DFT-r2SCAN run on Ca1 Mn1 O1 Se1 in #36, absolute temperature 300 K finished: lattice thermal conductivity = 3.7 W/(m K), isotopically pure lattice thermal conductivity = 3.7 W/(m K), lattice thermal conductivity in 100 nm grains = 2.6 W/(m K), lattice thermal diffusivity = 2.0 mm²/s, isochoric heat capacity = 1.89 MJ/(m³ K), heat capacity weighted anharmonic linewidth percent of frequency = 1.9
r2SCAN+U run on 9R-BaMnO3 in #166, absolute temperature 600 K finished: lattice thermal conductivity = 3.2 W/(m K), isotopically pure lattice thermal conductivity = 3.2 W/(m K), lattice thermal conductivity in 100 nm grains = 2.7 W/(m K), lattice thermal diffusivity = 1.1 mm²/s, isochoric heat capacity = 2.98 MJ/(m³ K), heat capacity weighted anharmonic linewidth percent of frequency = 3.2
r2SCAN+U run on Mg2MnO4 in Cmmm, at 300 K finished: lattice thermal conductivity = 23 W/(m K), isotopically pure lattice thermal conductivity = 23 W/(m K), lattice thermal conductivity in 100 nm grains = 15 W/(m K), lattice thermal diffusivity = 7.9 mm²/s, isochoric heat capacity = 2.86 MJ/(m³ K), heat capacity weighted anharmonic linewidth percent of frequency = 0.96
DFT-r2SCAN run on paratellurite (TeO2), absolute temperature 300 K finished: lattice thermal conductivity (a) = 3.2 W/(m K), lattice thermal conductivity (b) = 3.2 W/(m K), lattice thermal conductivity (c) = 3.4 W/(m K) [measured: thermal conductivity 3 W/(m K) (paratellurite, in the basal plane), thermal conductivity 3 W/(m K) (paratellurite, single crystal)]
r2SCAN+U run on Mn3 Ni2 O8 in #12, absolute temperature 300 K finished: lattice thermal conductivity = 28 W/(m K), isotopically pure lattice thermal conductivity = 28 W/(m K), lattice thermal conductivity in 100 nm grains = 13 W/(m K), lattice thermal diffusivity = 9.4 mm²/s, isochoric heat capacity = 2.96 MJ/(m³ K), heat capacity weighted anharmonic linewidth percent of frequency = 0.81
r2SCAN+rVV10 run on As1 Cd1 P1 Sn1 in #24, absolute temperature 300 K finished: lattice thermal conductivity (a) = 10 W/(m K), lattice thermal conductivity (b) = 11 W/(m K), lattice thermal conductivity (c) = 10 W/(m K)
r2SCAN+rVV10 run on Br2 C1 Y2 in #166, absolute temperature 300 K finished: lattice thermal conductivity = 6.9 W/(m K), isotopically pure lattice thermal conductivity = 7.0 W/(m K), lattice thermal conductivity in 100 nm grains = 4.6 W/(m K), lattice thermal diffusivity = 4.3 mm²/s, isochoric heat capacity = 1.60 MJ/(m³ K), heat capacity weighted anharmonic linewidth percent of frequency = 1.7
r2SCAN+U run on Mn2 Na14 O9 in #147, absolute temperature 300 K finished: lattice thermal conductivity = 4.1 W/(m K), isotopically pure lattice thermal conductivity = 4.1 W/(m K), lattice thermal conductivity in 100 nm grains = 3.0 W/(m K), lattice thermal diffusivity = 1.6 mm²/s, isochoric heat capacity = 2.57 MJ/(m³ K), heat capacity weighted anharmonic linewidth percent of frequency = 4.2
DFT-r2SCAN run on O12 Sc4 Zr3 in #2, absolute temperature 300 K finished: lattice thermal conductivity = 3.6 W/(m K), isotopically pure lattice thermal conductivity = 3.6 W/(m K), lattice thermal conductivity in 100 nm grains = 2.6 W/(m K), lattice thermal diffusivity = 1.3 mm²/s, isochoric heat capacity = 2.69 MJ/(m³ K), heat capacity weighted anharmonic linewidth percent of frequency = 3.4
r2SCAN+U run on BaCr2O4 in Pmmn, at 300 K finished: lattice thermal conductivity = 15 W/(m K), isotopically pure lattice thermal conductivity = 16 W/(m K), lattice thermal conductivity in 100 nm grains = 11 W/(m K), lattice thermal diffusivity = 6.5 mm²/s, isochoric heat capacity = 2.35 MJ/(m³ K), heat capacity weighted anharmonic linewidth percent of frequency = 0.78
DFT-r2SCAN run on Ca5 P6 Sn2 in #55, absolute temperature 300 K finished: lattice thermal conductivity = 2.2 W/(m K), isotopically pure lattice thermal conductivity = 2.2 W/(m K), lattice thermal conductivity in 100 nm grains = 1.7 W/(m K), lattice thermal diffusivity = 1.4 mm²/s, isochoric heat capacity = 1.60 MJ/(m³ K), heat capacity weighted anharmonic linewidth percent of frequency = 2.2
DFT-r2SCAN run on Ba2 Lu1 O6 Ru1 in #225, absolute temperature 300 K finished: lattice thermal conductivity = 7.6 W/(m K), isotopically pure lattice thermal conductivity = 7.6 W/(m K), lattice thermal conductivity in 100 nm grains = 5.2 W/(m K), lattice thermal diffusivity = 3.1 mm²/s, isochoric heat capacity = 2.41 MJ/(m³ K), heat capacity weighted anharmonic linewidth percent of frequency = 1.6
DFT-r2SCAN run on Al1 B1 S4 Zn1 in #82, absolute temperature 600 K finished: lattice thermal conductivity (a) = 6.0 W/(m K), lattice thermal conductivity (b) = 6.0 W/(m K), lattice thermal conductivity (c) = 7.3 W/(m K)
DFT-r2SCAN run on As1 Cd2 Ge2 P3 in #5, absolute temperature 300 K finished: lattice thermal conductivity (a) = 10 W/(m K), lattice thermal conductivity (b) = 9.8 W/(m K), lattice thermal conductivity (c) = 11 W/(m K)
DFT-r2SCAN run on Al1 As1, absolute temperature 300 K finished: lattice thermal conductivity = 100 W/(m K), isotopically pure lattice thermal conductivity = 100 W/(m K), lattice thermal conductivity in 100 nm grains = 28 W/(m K), lattice thermal diffusivity = 64 mm²/s, isochoric heat capacity = 1.59 MJ/(m³ K), heat capacity weighted anharmonic linewidth percent of frequency = 0.28 [measured: thermal conductivity 0.8 W/(cm K) (300 K)]
DFT-r2SCAN run on Ag1 Ba3 Bi1 O6 in #167, absolute temperature 300 K finished: lattice thermal conductivity = 1.5 W/(m K), isotopically pure lattice thermal conductivity = 1.5 W/(m K), lattice thermal conductivity in 100 nm grains = 1.2 W/(m K), lattice thermal diffusivity = 0.70 mm²/s, isochoric heat capacity = 2.09 MJ/(m³ K), heat capacity weighted anharmonic linewidth percent of frequency = 5.9
r2SCAN+U run on Ge1 Ni1 O3 in #148, absolute temperature 600 K finished: lattice thermal conductivity (a) = 8.5 W/(m K), lattice thermal conductivity (b) = 8.5 W/(m K), lattice thermal conductivity (c) = 7.5 W/(m K)
DFT-r2SCAN run on F2 Sr2 Te1 in #139, absolute temperature 300 K finished: lattice thermal conductivity = 4.0 W/(m K), isotopically pure lattice thermal conductivity = 4.1 W/(m K), lattice thermal conductivity in 100 nm grains = 3.0 W/(m K), lattice thermal diffusivity = 2.4 mm²/s, isochoric heat capacity = 1.70 MJ/(m³ K), heat capacity weighted anharmonic linewidth percent of frequency = 2.0
r2SCAN+U run on CoInGaO4 in Imma, at 300 K finished: lattice thermal conductivity = 22 W/(m K), isotopically pure lattice thermal conductivity = 22 W/(m K), lattice thermal conductivity in 100 nm grains = 9.0 W/(m K), lattice thermal diffusivity = 7.7 mm²/s, isochoric heat capacity = 2.84 MJ/(m³ K), heat capacity weighted anharmonic linewidth percent of frequency = 1.4
DFT-r2SCAN run on La2ZrO5 in Pnma, at 300 K finished: lattice thermal conductivity = 1.9 W/(m K), isotopically pure lattice thermal conductivity = 1.9 W/(m K), lattice thermal conductivity in 100 nm grains = 1.5 W/(m K), lattice thermal diffusivity = 0.85 mm²/s, isochoric heat capacity = 2.19 MJ/(m³ K), heat capacity weighted anharmonic linewidth percent of frequency = 6.9
DFT-r2SCAN run on perovskite BaSnO3, absolute temperature 300 K finished: lattice thermal conductivity = 8.3 W/(m K), isotopically pure lattice thermal conductivity = 8.4 W/(m K), lattice thermal conductivity in 100 nm grains = 6.1 W/(m K), lattice thermal diffusivity = 3.4 mm²/s, isochoric heat capacity = 2.43 MJ/(m³ K), heat capacity weighted anharmonic linewidth percent of frequency = 2.3 [measured: thermal conductivity 9.7 W/(m K) (polycrystal, 95% dense, 295 K, from thermal diffusivity and heat capacity)]
DFT-r2SCAN run on Cu1 S3 Sr1 Y1 in #11, absolute temperature 300 K finished: lattice thermal conductivity = 2.3 W/(m K), isotopically pure lattice thermal conductivity = 2.3 W/(m K), lattice thermal conductivity in 100 nm grains = 1.7 W/(m K), lattice thermal diffusivity = 1.4 mm²/s, isochoric heat capacity = 1.70 MJ/(m³ K), heat capacity weighted anharmonic linewidth percent of frequency = 3.7
DFT-r2SCAN run on Ho1 Na1 S2 in #166, absolute temperature 600 K finished: lattice thermal conductivity (a) = 2.5 W/(m K), lattice thermal conductivity (b) = 2.5 W/(m K), lattice thermal conductivity (c) = 1.0 W/(m K)
r2SCAN+rVV10 run on Ac1 Cl3 in #176, absolute temperature 600 K finished: lattice thermal conductivity (a) = 1.1 W/(m K), lattice thermal conductivity (b) = 1.1 W/(m K), lattice thermal conductivity (c) = 1.9 W/(m K)
DFT-r2SCAN run on Ba1 Cu4 O17 P4 Ti1 in #90, absolute temperature 300 K finished: lattice thermal conductivity (a) = 3.0 W/(m K), lattice thermal conductivity (b) = 3.0 W/(m K), lattice thermal conductivity (c) = 2.0 W/(m K)
r2SCAN+rVV10 run on 2H-MoS2 in P63/mmc, at 300 K finished: lattice thermal conductivity (a) = 98 W/(m K), lattice thermal conductivity (b) = 98 W/(m K), lattice thermal conductivity (c) = 2.2 W/(m K) [measured: thermal conductivity 52 W/(m K) (in the basal plane, 298 K, few-layer, laser-power-dependent Raman), thermal conductivity 4.75 W/(m K) (along c, 295 K, time-domain thermoreflectance)]
DFT-r2SCAN run on Ac3 Cs1 F10 in #225, absolute temperature 300 K finished: lattice thermal conductivity = 1.1 W/(m K), isotopically pure lattice thermal conductivity = 1.1 W/(m K), lattice thermal conductivity in 100 nm grains = 0.94 W/(m K), lattice thermal diffusivity = 0.56 mm²/s, isochoric heat capacity = 2.02 MJ/(m³ K), heat capacity weighted anharmonic linewidth percent of frequency = 7.1
r2SCAN+rVV10 run on As1 Ba2 P1 in #8, absolute temperature 300 K finished: lattice thermal conductivity = 2.8 W/(m K), isotopically pure lattice thermal conductivity = 2.8 W/(m K), lattice thermal conductivity in 100 nm grains = 2.1 W/(m K), lattice thermal diffusivity = 2.3 mm²/s, isochoric heat capacity = 1.25 MJ/(m³ K), heat capacity weighted anharmonic linewidth percent of frequency = 2.0
r2SCAN+rVV10 run on C6H6NO8PrS in #2, absolute temperature 300 K finished: lattice thermal conductivity = 1.9 W/(m K), isotopically pure lattice thermal conductivity = 1.9 W/(m K), lattice thermal conductivity in 100 nm grains = 1.5 W/(m K), lattice thermal diffusivity = 1.0 mm²/s, isochoric heat capacity = 1.89 MJ/(m³ K), heat capacity weighted anharmonic linewidth percent of frequency = 4.3
DFT-r2SCAN run on Bi2 Ca2 O2 S3 in #12, absolute temperature 300 K finished: lattice thermal conductivity = 2.1 W/(m K), isotopically pure lattice thermal conductivity = 2.1 W/(m K), lattice thermal conductivity in 100 nm grains = 1.6 W/(m K), lattice thermal diffusivity = 1.2 mm²/s, isochoric heat capacity = 1.72 MJ/(m³ K), heat capacity weighted anharmonic linewidth percent of frequency = 4.0
r2SCAN+rVV10 run on Ba1 Cs2 S4 Th1 in #10, absolute temperature 300 K finished: lattice thermal conductivity = 1.8 W/(m K), isotopically pure lattice thermal conductivity = 1.8 W/(m K), lattice thermal conductivity in 100 nm grains = 1.4 W/(m K), lattice thermal diffusivity = 1.5 mm²/s, isochoric heat capacity = 1.17 MJ/(m³ K), heat capacity weighted anharmonic linewidth percent of frequency = 1.9
DFT-r2SCAN run on F6 Pd1 Zr1 in #148, absolute temperature 300 K finished: lattice thermal conductivity (a) = 2.8 W/(m K), lattice thermal conductivity (b) = 2.8 W/(m K), lattice thermal conductivity (c) = 4.1 W/(m K)